{"compound": "Ba2BiTaO6", "space_group": "P4/mmm", "system": "at 2.5 GPa", "method": "PBEsol", "volume [Å³ per atom]": 15.4}
{"compound": "MnFePd₃Ni₃", "space_group": "P4̄m2, No. 115", "method": "PBEsol", "lattice constant a [Å]": 3.679, "lattice constant c [Å]": 7.404, "density [g/cm³]": 10.04, "mean distance to the nearest neighbour [Å]": 2.547, "shortest distance from Mn to its first shell of neighbours [Å]": 2.601, "longest distance from Mn to its first shell of neighbours [Å]": 2.699}
{"compound": "ordered Ge₁.₅Si₁.₅N₄", "space_group": "R3̄m, No. 166", "system": "+1.5% biaxial strain parallel to (0001), zero out-of-plane strain", "method": "PBE", "hole mass (harmonic mean over directions) [m_e]": 0.844, "energy relative to the unstrained cell [meV/atom]": 7.890, "mean in-plane stress, positive in tension [GPa]": 9.474}
{"compound": "Ba₂AgAuBi₂", "space_group": "P6̄m2, No. 187", "system": "-3% strain applied along the [0001] axis", "method": "r2SCAN", "volume [Å³ per atom]": 32.8}
{"compound": "ordered AlP₀.₃₇₅As₀.₆₂₅", "space_group": "Cm, No. 8", "system": "Cm-ordered, unlike-pair fraction 33%", "method": "HSE06@PBE", "calculated band gap [eV]": 2.05}
{"compound": "B2 NiAl", "space_group": "Pm-3m", "method": "EAM (force field)", "volume [Å³ per atom]": 13.3, "observed": "volume = 11.96 Å³/atom (diffraction)"}
{"compound": "HfTaSi₂O₈", "space_group": "C2/m, No. 12", "method": "r2SCAN", "remark": "doubtful", "density of states within about 0.4 eV of the Fermi level [states/eV per atom]": 0.086}
{"compound": "molybdenum mononitride (MoN)", "space_group": "P6₃/mmc, No. 194", "method": "LDA", "energy of formation [eV per atom]": -0.84, "observed": "MoN (phase not stated): formation enthalpy = -70 kJ/mol"}
{"compound": "ordered Zr₀.₂₅Ti₀.₇₅Si₀.₅Ge₀.₅", "space_group": "Pm, No. 6", "method": "PBE", "volume [Å³ per atom]": 16.3}
{"compound": "tetragonal molybdenum disilicide", "system": "-1.2% strain applied along the [001] axis", "method": "PBE", "remark": "without LO-TO splitting", "top optical phonon [cm⁻¹]": 440, "observed": "unstrained MoSi2 (I4/mmm): highest zone-centre phonon = 440 cm⁻¹ (Raman scattering)"}
{"compound": "full-Heusler MnRh₂Ti", "method": "vdW-DF-C09", "volume [Å³ per atom]": 14.0}
{"compound": "scandium oxide (Sc₂O₃)", "space_group": "P4̄2₁c, No. 114", "method": "PBE", "volume [Å³ per atom]": 14.6, "observed": "Sc2O3 (Ia-3): volume = 11.92 Å³/atom (diffraction)"}
{"compound": "Pt3Ni3Sb2", "space_group": "P-4m2", "method": "PET-OMat-S (machine-learned potential)", "elastic constant C44 [GPa]": 15.06}
{"compound": "LaScBr₄Cl₂", "space_group": "Pm, No. 6", "system": "+1.5% uniaxial deformation along [001], cell otherwise fixed", "method": "PET-OMat-S+D3(BJ) (machine-learned potential)", "energy relative to the unstrained cell [meV/atom]": 0.408, "uniaxial stress, positive in tension [GPa]": 0.290}
{"compound": "L10 FeNi", "space_group": "P4/mmm", "method": "LAK", "net moment [μB per atom]": 1.84, "observed": "Fe0.5Ni0.5 (alloy, Fm-3m): saturation moment per atom = 1.69 μB (experimental value quoted from Swartzendruber et al.)"}
{"compound": "Hf2ZrCN2", "space_group": "I4/mmm", "method": "PBEsol", "energy of formation [eV per atom]": -1.68}
{"compound": "beta-silver selenide", "system": "+1.5% biaxial strain parallel to (001), zero out-of-plane strain", "method": "r2SCAN", "mean distance to the nearest neighbour [Å]": 2.680, "shortest distance from Ag to its first shell of neighbours [Å]": 2.673, "longest distance from Ag to its first shell of neighbours [Å]": 3.574}
{"compound": "ordered Hf₀.₅Zr₀.₅O₂", "space_group": "Pc, No. 7", "system": "+2% strain applied along the [010] axis", "method": "GW (G₀W₀@PBE)", "calculated band gap [eV]": 5.38}
{"compound": "L12 Fe₃Ni", "system": "lattice parameters set to Fe₃Ga values", "method": "PW91", "density of states within about 0.2 eV of the Fermi level [states/eV per atom]": 1.271, "mean Fermi velocity [10⁵ m/s]": 2.738, "spin polarisation near the Fermi level [%]": -49.30, "largest spin moment on one atom [μB]": 2.561}
{"compound": "rutile vanadium dioxide", "space_group": "P4₂/mnm, No. 136", "system": "+1% strain applied along the [100] axis", "method": "LDA", "net moment [μB per atom]": 0.28}
{"compound": "YFe₂Si₂", "space_group": "I4/mmm, No. 139", "method": "LDA", "density of states within about 0.2 eV of the Fermi level [states/eV per atom]": 0.874}
{"compound": "ordered Si₀.₅Ge₀.₅", "space_group": "Pmma, No. 51", "system": "-2.4% isotropic strain within the (100) plane", "method": "MACE-MPA-0 (machine-learned potential)", "lowest optical phonon at the zone centre (negative if imaginary) [cm⁻¹]": 106.8}
{"compound": "MnHgS₂", "space_group": "P4̄m2, No. 115", "method": "PET-OMat-S (machine-learned potential)", "remark": "not the ground state", "energy of formation [eV per atom]": -0.34}
{"compound": "SrZnRuO4", "space_group": "I4mm", "method": "PBEsol", "volume [Å³ per atom]": 12.4}